## ordered PbSe0.25S0.75 (R-3m, No. 166)
r²SCAN+rVV10 results
average volume per atom: 27 Å³/atom

## Pd48AsP15 (Cm)
DFT (r2SCAN) results
average volume per atom: 15 Å³/atom

## GdIr (Cmcm, No. 63)
DFT (r2SCAN) results
average volume per atom: 22 Å³/atom

## Hg3Cd8RuSe12 (P1, No. 1)
r²SCAN+rVV10 results
average volume per atom: 28 Å³/atom

## TaMo (Pm-3m)
DFT (r2SCAN) results
average volume per atom: 17 Å³/atom

## Ti4Fe2As3 (Amm2, No. 38)
DFT (r2SCAN) results
average volume per atom: 15 Å³/atom

## Ga7Al24WN32 (P1, No. 1)
DFT (r2SCAN) results
average volume per atom: 11 Å³/atom

## monoclinic chromic bromide
r²SCAN+rVV10 results
average volume per atom: 27 Å³/atom
experiment: CrBr3 (R-3): volume 25.74 Å³/atom (diffraction)